DFT results

Ag3As2FrK2 [No. 166] | HSE06 | calculated minimum direct energy gap: 1.52 eV | calculated band gap with SOC: 1.41 eV | calculated direct gap Eg,dir with spin-orbit coupling included: 1.41 eV
Br8Ca3Mn [No. 166] | HSE06 | calculated minimum direct energy gap: 4.76 eV
ZnAlON [Pmc21] | GW (G0W0@r²SCAN) | calculated minimum direct energy gap: 4.50 eV | quasi-particle pole strength at the valence band top: 0.78 | quasiparticle renormalization factor Z at the CBM: 0.83 | calculated band gap with SOC: 4.03 eV | calculated direct gap Eg,dir with spin-orbit coupling included: 4.50 eV
AlCrV [No. 107] | HSE06 | calculated minimum direct energy gap: 1.12 eV
orthorhombic perovskite NaO3Sb | HSE06 | calculated minimum direct energy gap: 3.02 eV | calculated band gap with SOC: 3.03 eV | calculated direct gap Eg,dir with spin-orbit coupling included: 3.03 eV; vs experiment: NaO3Sb (ilmenite, R-3): band gap = 3.6 eV
CaSSeSn [No. 25] | HSE06 | calculated minimum direct energy gap: 0.32 eV | calculated band gap with SOC: 0.13 eV | calculated direct gap Eg,dir with spin-orbit coupling included: 0.24 eV
C13H9BrOS [P21] | r²SCAN+rVV10 | calculated minimum direct energy gap: 2.58 eV
C13H10BrN3O [No. 2] | HSE06 | calculated minimum direct energy gap: 4.12 eV | calculated band gap with SOC: 4.12 eV
BGa3N4 [No. 8] | GW (G0W0@r²SCAN) | calculated minimum direct energy gap: 3.95 eV | quasi-particle pole strength at the valence band top: 0.80 | quasiparticle renormalization factor Z at the CBM: 0.82 | calculated band gap with SOC: 3.95 eV | calculated direct gap Eg,dir with spin-orbit coupling included: 3.95 eV
Cu2S7U3 [No. 173] | HSE06 | calculated minimum direct energy gap: 1.37 eV
AuTe2Y [No. 160] | HSE06 | calculated minimum direct energy gap: 1.16 eV | calculated band gap with SOC: 0.79 eV | calculated direct gap Eg,dir with spin-orbit coupling included: 0.98 eV
GdBiV2O8 [I-4m2] | HSE06 | calculated minimum direct energy gap: 4.47 eV | calculated band gap with SOC: 4.08 eV; vs experiment: GdBiV2O8 (alloy, I41/amd): band gap = 2.6 eV (diffuse reflectance)
La2InRhO6 [P21/c] | HSE06 | calculated minimum direct energy gap: 3.09 eV | calculated band gap with SOC: 3.04 eV
ClCs3HI [No. 11] | r²SCAN+rVV10 | calculated minimum direct energy gap: 3.50 eV | calculated band gap with SOC: 3.23 eV
Ba5P4 [No. 64] | HSE06 | calculated minimum direct energy gap: 1.75 eV | calculated band gap with SOC: 1.52 eV
BiLu3O3 [No. 12] | HSE06 | calculated minimum direct energy gap: 0.89 eV | calculated band gap with SOC: 0.47 eV | calculated direct gap Eg,dir with spin-orbit coupling included: 0.79 eV
ClMn2O6Sb3 [No. 13] | HSE06 | calculated minimum direct energy gap: 3.25 eV | calculated band gap with SOC: 3.24 eV
BaInO5Ta [No. 15] | HSE06 | calculated minimum direct energy gap: 4.28 eV | calculated band gap with SOC: 4.28 eV | calculated direct gap Eg,dir with spin-orbit coupling included: 4.28 eV
K2NiH6 [Fm-3m] | HSE06 | calculated minimum direct energy gap: 4.70 eV | calculated band gap with SOC: 4.55 eV
AcAtO [No. 129] | HSE06 | calculated minimum direct energy gap: 4.06 eV | calculated band gap with SOC: 3.07 eV | calculated direct gap Eg,dir with spin-orbit coupling included: 3.07 eV
FeNaO3Rb2 [No. 67] | r²SCAN+U | calculated minimum direct energy gap: 3.27 eV
Li3S6UV2 [No. 12] | HSE06 | calculated minimum direct energy gap: 1.49 eV
C12H12N2S2 [No. 14] | HSE06 | calculated minimum direct energy gap: 3.86 eV | calculated band gap with SOC: 3.68 eV
Cs2Hg3S8Sn2 [No. 2] | HSE06 | calculated minimum direct energy gap: 2.72 eV | calculated band gap with SOC: 2.63 eV | calculated direct gap Eg,dir with spin-orbit coupling included: 2.73 eV